Computed values

[PBE] ZrN in Fm3̄m, at the lattice parameters of InN: elastic constant C44 = 110.9 GPa, Poisson's ratio (Hill average) = 0.222, longitudinal speed of sound in a polycrystal = 7.183 km/s, transverse speed of sound in a polycrystal = 4.293 km/s, elastic Debye temperature = 600.8 K; vs experiment: unstrained ZrN (Fm-3m): Poisson's ratio = 0.25, Debye temperature = 515 K (calorimetric, heat capacity); unstrained ZrN (rock salt, Fm-3m): C44 = 138 GPa
[PBEsol] NiNaF3 in Pm-3m, on the lattice of NiHgF3 (remark: doubtful): net moment = 0.00 μB/atom; vs experiment: unstrained NiNaF3 (phase not stated): saturation moment per atom = 0.0118 μB (in a saturating field, 77 K, weak ferromagnetic moment of canted antiferromagnet)
[MACE-MPA-0+D3(BJ) (machine-learned potential)] double perovskite La₂CrFeO₆ in R3̄, ε_[11̄00] = +1.5%, uniaxial: energy relative to the unstrained cell = 1.100 meV/atom, uniaxial stress, positive in tension = 3.246 GPa
[PW91] tetragonal WSi₂, -2.4% (001) biaxial strain: density of states within about 0.2 eV of the Fermi level = 0.105 states/eV per atom, energy relative to the unstrained cell = 26.34 meV/atom, mean in-plane stress, positive in tension = -13.05 GPa
[r2SCAN] WReTe4 in P-6m2: density of states within about 0.2 eV of the Fermi level = 0.540 states/eV per atom
[LDA] Cd₃S₂Se in Cm, -0.75% (100) biaxial strain: calculated smallest direct gap = 0.664 eV
[SevenNet-l3i5+D3(BJ) (machine-learned potential)] wurtzite CuCl in P6₃mc: volume = 18.8 Å³/atom; vs experiment: volume = 21.25 Å³/atom (diffraction)
[r2SCAN] Co₂Mn₂O₇ in Fdd2: net moment = 0.18 μB/atom
[LAK] HfVO4 in Pmn21: net moment = 0.17 μB/atom
[PBEsol] CaZn₂P₂ in P3̄m1, ε_[0001] = -2%, uniaxial (remark: doubtful): static permittivity = 18.6
[r2SCAN] CuMnP in P4/nmm: density of states within about 0.2 eV of the Fermi level = 0.173 states/eV per atom, largest spin moment on one atom = 3.481 μB
[PBEsol] Sn₅C₃Ge₂ in P3m1: energy of formation = 0.63 eV/atom